compound, symmetry, system, experiment, theory, computed E_g [eV]
C16H4F6P2Te2, P-1, -, -, HSE06+D3, 1.71
monoclinic BiInSb₂Te₆, C2, "Imm2 ordering, 42% unlike pairs", -, TM, 0.00
trigonal AuPtSb₂, P-3m1, -, -, DFT (PBEsol), 0.00
cubic BHfIr₆Zr, F-43m, "under biaxial strain of +3% in the (001) plane, other dimensions fixed", -, BEEF-vdW, 0.00
tetragonal Be₄Bi₃Cs, P4/mmm, -, -, DFT (PBEsol), 0.00
monoclinic F₂MnS₆, C2/m, (010)-plane biaxial strain: -3.6%, -, OFR2, 0.82
rhombohedral BiCa₂O₆Os, R-3, -, -, hybrid DFT (HSE06), 1.63
cubic CaLa₂O₄, Fd-3m, -, -, MN15, 6.64
orthorhombic O₄Rb₃Re, Imm2, -, -, DFT (PBEsol), 1.70
Al3NbO7, Pnma, -, -, DFT (LDA), 2.63
triclinic SSe₂, P1, -, -, N12-SX, 2.46
monoclinic MoReSe₆Ta, Cm, -, -, r2SCAN+D3(BJ), 0.61
trigonal CNTi₂, P-3m1, "P-3m1 ordering, 33% unlike pairs", -, WC, 0.00
rhombohedral titanium nitride bromide, R-3m, (0001)-plane biaxial strain: -0.75%, -, evGW0@r2SCAN, 1.82
monoclinic Lu₂OS₂, P2₁/c, at 10 gigapascals, -, hybrid DFT (HSE06), 3.61
tetragonal AgMn₂Ta₃, P4/mmm, -, -, vdW-DF2, 0.00
orthorhombic Ge₂Si₂Sn, Imm2, "under uniaxial strain of +4.5% in the [100] direction, other dimensions fixed", -, DFT (r2SCAN), 0.00
monoclinic CoFe₁₀Pd, C2/m, uniaxial strain ∥ [010]: +2%, -, r2SCAN+rVV10, 0.00
orthorhombic elemental nitrogen, Cmcm, at 3 gigapascals, "N2 (Pa-3): optical gap = 8.5 eV (film, 6 K, VUV absorption)", M06-2X, 12.21
monoclinic Co₂Ga₄IrPd, C2, -, -, DFT (PBEsol), 0.00
orthorhombic titanium monosilicide, Cmmm, "under uniaxial strain of +1.5% in the [001] direction, other dimensions fixed", "unstrained TiSi (Pnma): band gap = 0 eV (metallic, no gap)", hybrid DFT (HSE06), 0.00
triclinic As₂F₂FeO₈V, P-1, -, -, GAM, 1.02
monoclinic CuK₂LiO₄Pb, Cm, -, -, DFT (r2SCAN), 0.00
rhombohedral magnesium carbodiimide, R-3m, uniaxial strain ∥ [0001]: -1%, -, B3LYP, 5.61
MgZnCo4S8, F-43m, -1% biaxial strain in the (111) plane, -, DFT (PBEsol), 0.55
monoclinic C₆Ga₅Tl₃, Pm, -, -, HSEsol, 0.00
B1 rubidium fluoride, -, "under uniaxial strain of +2% in the [110] direction, other dimensions fixed", unstrained RbF (Fm-3m): band gap = 10.3 eV, GLLB-SC, 11.29
orthorhombic HgS₃Se₂Zn₄, Imm2, "under biaxial strain of +2.4% in the (100) plane, other dimensions fixed", -, vdW-DF-cx, 0.85
rhombohedral Al₄InP₄Sb, R3m, (0001)-plane biaxial strain: +3%, -, DFT (r2SCAN), 0.86
monoclinic ruthenium tetraoxide, C2/c, (001)-plane biaxial strain: -1%, -, HSE06+D3, 3.85
orthorhombic calcium zirconium trioxide, Pnma, at 12 gigapascals, -, vdW-DF-C09, 4.08
trigonal AgCuF₈Ti, P3m1, at 16 gigapascals, -, HSEsol, 0.00